monoclinic Ga₂ZnLi₆ [C2/m]; PET-OMat-S (machine-learned potential); shear modulus (Hill average): 9.24 GPa; Young's modulus (Hill average): 24.81 GPa; highest zone-centre vibration of the computed cell: 355.5 cm⁻¹; Poisson's ratio (Hill average): 0.342; longitudinal speed of sound in a polycrystal: 3.869 km/s; transverse speed of sound in a polycrystal: 1.895 km/s
(0001) tellurium-I surface, film 4.0 angstroms in thickness; GGA-PBE (remark: doubtful: it includes the strain energy of another functional's geometry); surface energy: 0.53 J/m2
Mg2MnSe3 [C2/m]; GGA-PBEsol; lattice constant a: 6.618 Å; lattice constant b: 11.47 Å; lattice constant c: 3.827 Å
(010) monoclinic ordered Hf₀.₅Zr₀.₅O₂ surface [P2₁/m], film 3.6 angstroms in thickness; HSE06@PBE; ionization energy: 7.39 eV
orthorhombic ordered W₀.₃₇₅Mo₀.₆₂₅ [Pmmm], neutral molybdenum monovacancy (site 2 of 4), calculated in a cell of 32 atoms; r²SCAN; density of states within about 0.4 eV of the Fermi level: 0.539 states/eV per atom
orthorhombic NiPtCo₂Fe₂ [Amm2]; PET-OMat-S (machine-learned potential); energy of formation: -0.07 eV/atom
silver subfluoride (Ag₂F) [P3̄m1], (112̄0)-oriented surface, film 4.4 angstroms in thickness; r²SCAN; density of states within about 0.2 eV of the Fermi level: 0.236 states/eV per atom
(001) fcc zirconium surface, film 8.9 angstroms in thickness; r²SCAN; work function: 3.96 eV; vs measured: Zr (P63/mmc): work function 3.95 eV (photoelectric yield)
trigonal WSiC₂ [P3m1], carbon-site nitrogen (next to 4 Si), ε_biaxial = -0.5%, strain plane (0001) in the ordered-cell basis, doping level 1/16; GGA-PBEsol; lattice constant a: 3.077 Å; lattice constant c: 11.14 Å; mean distance from the doped site to its 4 nearest neighbours: 1.921 Å; change in volume per atom: 0.177 %
(112̄0) hexagonal NiRh₂Fe surface [P6̄m2], film 5.2 angstroms in thickness; GGA-PBEsol (remark: doubtful); density of states within about 0.2 eV of the Fermi level: 2.295 states/eV per atom
indium phosphide (InP), (110) film, ≈10 Å thick, In → Al substitution at the outermost In sites; GGA-PBE (remark: doubtful); density of states within about 0.2 eV of the Fermi level: 0.423 states/eV per atom
Mo3InSe3 [P63/m], Ga substituting for In, 1 in 4; LDA; substitution energy: 0.28 eV
triclinic ordered Ge₀.₄Si₀.₆ [P1̄], silicon-site aluminum (next to 3 Ge and 1 Si), 1 in every 18 substituted; GGA-PBE (remark: doubtful: it includes the strain energy of another functional's geometry); substitution energy: 0.36 eV
Y3Sc2InN6 [P3m1], Mg substituting for Y (site 3 of 3), 1 in 9; GGA-PBEsol; substitution energy: 3.02 eV
2H-gold, substitutional indium, 1 in every 36 substituted; GGA-PBEsol; lattice constant a: 2.888 Å; lattice constant c: 4.809 Å; mean distance from the doped site to its 12 nearest neighbours: 2.910 Å; change in volume per atom: 0.294 %
baddeleyite titanium dioxide; GGA-PBE; shortest distance between two atoms: 1.868 Å
(101) L10 PtNi surface [P4/mmm], film 8.7 angstroms in thickness; GGA-PBE; density of states within about 0.2 eV of the Fermi level: 1.566 states/eV per atom; spin polarisation near the Fermi level: -59.92 %; largest spin moment on one atom: 0.853 μB
monoclinic Ge₂Sb₂Se₂Te₂S [Cm]; GGA-PBE; density: 5.187 g/cm³; mean distance to the nearest neighbour: 2.645 Å; lattice constant a: 13.38 Å; lattice constant b: 5.909 Å; lattice constant c: 9.243 Å; β of the conventional cell: 133.1 °
trigonal ordered Ta₀.₅Nb₀.₅SiC₂ [P3m1], neutral native tantalum interstitial, calculated in a cell of 32 atoms; GGA-PBEsol; density of states within about 0.4 eV of the Fermi level: 0.298 states/eV per atom
(001) monoclinic ZrGeSi surface [C2/c], film 4.5 angstroms in thickness; GGA-PBE; density of states within about 0.2 eV of the Fermi level: 0.683 states/eV per atom
AlGaPAs [Pmc21]; vdW-DF; theoretical band gap: 1.11 eV
(112̄0) rhombohedral ordered Mg₀.₅Zn₀.₅O surface [R3̄m], film 9.0 angstroms in thickness; GGA-PBEsol; ionization energy: 4.86 eV
Th2N2Se [I4/mmm], Br substituting for Se, 1 in 5; r²SCAN (remark: doubtful); substitution energy: 1.21 eV
(001) perovskite lanthanum scandate surface, film 5.6 angstroms in thickness; MACE-MPA-0 (machine-learned potential); surface energy: 1.09 J/m2